{"compound": "Nb₂SSe₃", "space_group": "#156", "method": "vdW-DF", "V/N [Å3/atom]": 24.1}
{"compound": "t-tellurium", "method": "PET-OMat-S (machine-learned potential)", "V/N [Å3/atom]": 35.2, "measured": "volume = 33.99 Å³/atom (diffraction)"}
{"compound": "La2BiAl3S9", "space_group": "Cmmm", "system": "at 6 GPa", "method": "MACE-MPA-0 (machine-learned potential)", "V/N [Å3/atom]": 19.4}
{"compound": "ZnIr₄Zr", "space_group": "#216", "system": "pressure: 6 GPa", "method": "DFT (LDA)", "V/N [Å3/atom]": 15.5}
{"compound": "Mo₄S₅Se₃", "space_group": "#156", "system": "-2.4% biaxial strain parallel to (0001)", "method": "PET-OMat-S+D3(BJ) (machine-learned potential)", "V/N [Å3/atom]": 17.6}
{"compound": "AlGa₂In₃N₆", "space_group": "#8", "system": "uniaxial strain ε = -0.5% along [001]", "method": "GFN1-xTB (tight binding)", "V/N [Å3/atom]": 14.8}
{"compound": "Ge₂STe", "space_group": "#6", "system": "-1% biaxial strain parallel to (001)", "method": "MACE-MPA-0 (machine-learned potential)", "V/N [Å3/atom]": 24.8}
{"compound": "TiZrHfSiO₈", "space_group": "#119", "system": "+1.6% biaxial strain parallel to (001)", "method": "CHGNet 0.3.0 (machine-learned potential)", "V/N [Å3/atom]": 12.0}
{"compound": "SnSi₂O₆", "space_group": "#21", "method": "DFT (LDA)", "V/N [Å3/atom]": 15.9}
{"compound": "AlScBN₃", "space_group": "#156", "method": "DFT (LDA)", "V/N [Å3/atom]": 9.9}
{"compound": "Hf3ZrSe8", "space_group": "C2/m", "system": "C2/m order", "method": "PBE+D3(BJ)", "V/N [Å3/atom]": 24.3}
{"compound": "tetragonal magnesium difluoride", "system": "uniaxial strain ε = -1.5% along [100]", "method": "WC", "V/N [Å3/atom]": 11.1, "measured": "unstrained MgF2 (P42/mnm): volume = 10.88 Å³/atom (diffraction)"}
{"compound": "BiNa₂SbO₆", "space_group": "#146", "system": "+1% biaxial strain parallel to (0001)", "method": "DFT-PBE", "V/N [Å3/atom]": 14.6}
{"compound": "CoNiB", "space_group": "Ima2", "method": "DFT-PBEsol", "V/N [Å3/atom]": 8.4}
{"compound": "HgCd₃S₄", "space_group": "#215", "method": "DFT (LDA)", "V/N [Å3/atom]": 24.5}
{"compound": "cubic caesium germanium bromide", "method": "DFT (LDA)", "V/N [Å3/atom]": 31.5}